DFT results

* FeGa$_3$ (P4$_2$/mnm, no. 136), geometry optimized with r2SCAN: mTASK calculated VBM–CBM gap 0.73 eV
* Ba$_2$Cu$_3$O$_4$Cl$_2$ (I4/mmm, no. 139): SCAN unit-cell parameter a 5.482 Å, lattice constant c 14.112 Å; vs lab value: a = 5.514, c = 13.824 Å (polycrystal, 298 K, XRD Rietveld refinement)
* Bi$_3$FeMo$_2$O$_{12}$ (C2/c, no. 15): r²SCAN+D4 Fe spin moment 3.74 μB
* LaPt (Cmcm, no. 63): SCAN unit-cell parameter a 3.987 Å, b 11.080 Å, lattice constant c 4.508 Å; vs lab value: a = 3.974, b = 11.037, c = 4.558 Å (on the paper's own axes)
* MnI2 (P-3m1): vdW-DF3-opt2 E$_f$ -0.40 eV per atom; vs lab value: formation enthalpy -59.3 kcal/mol (298 K)
* Bi$_2$Hg$_3$S$_2$Cl$_8$ (C2/m, no. 12), r2SCAN+rVV10 optimized structure: QSGW with the vertex calculated smallest direct gap 5.10 eV; vs lab value: band gap 3.26 eV (optical measurement)
* CsYHgSe3 (Cmcm): vdW-DF2 E$_f$ -1.23 eV per atom
* Bi$_{12}$GeO$_{20}$ (I23, no. 197): DFT-PBE calculated smallest direct gap 2.79 eV
* CePt2 (Fd-3m): revTPSS total magnetic moment per atom 0.27 Bohr magnetons per atom
* V2AlC MAX phase (P63/mmc): PBE+D3 unit-cell parameter a 2.868 Å, lattice constant c 12.984 Å; vs lab value: a = 2.914, c = 13.19 Å (211 MAX phase)
* α-MnAs (P63/mmc): SCAN mean atomic volume 17.0 Å³/atom; vs lab value: MnAs (Pnma): volume 16.73 Å³/atom (diffraction)
* Ti3AlC2 (P63/mmc): vdW-DF-cx orientation-averaged shear modulus G 133 GPa, isotropic Young's modulus 315 GPa, Poisson's ratio (polycrystalline average) 0.184, elastic stiffness constant C$_{11}$ 369 GPa, elastic stiffness constant C$_{12}$ 79.7 GPa, elastic stiffness constant C$_{13}$ 74.5 GPa; vs lab value: shear modulus 124 GPa, Young's modulus 297 GPa, Poisson's ratio 0.2